Computed values

According to vdW-DF, ZrSn₄S₁₀ (zirconium tin sulfide) (P-3m1) ((0001)-plane biaxial strain: -1.6%) has a mean atomic volume of 25.1 Å³/atom.

According to CHGNet 0.3.0 (machine-learned potential), Nb₂Ta₂CN₃ (I4/mmm) has a mean atomic volume of 11.1 Å³/atom.

At the PBEsol level, RuIrSi4 (R-3m) (at 2.5 GPa) shows a mean atomic volume of 14.8 Å³/atom.

According to r2SCAN, wurtzite InN (P63mc) (+2% biaxial strain in the (0001) plane) has a mean atomic volume of 16.0 Å³/atom. Measurements on unstrained InN (P63mc) find a volume of 15.39 Å³/atom (diffraction).

At the PET-OMAD-S (machine-learned potential) level, Au₂Na₄CS (Amm2) shows a mean atomic volume of 19.3 Å³/atom.

At the GFN1-xTB (tight binding) level, TaSi₄Ge₅ (Cm) shows a mean atomic volume of 22.9 Å³/atom.

According to PBE, SnHfSrBaO₆ (Pmmm) (uniaxially strained by +0.8% along [010]) has a mean atomic volume of 14.4 Å³/atom.

According to r2SCAN, KCrS₂ (potassium chromium sulfide) (R-3m) has a mean atomic volume of 20.4 Å³/atom. In the lab, KCrS2 (R-3m) shows a volume of 19.99 Å³/atom (diffraction).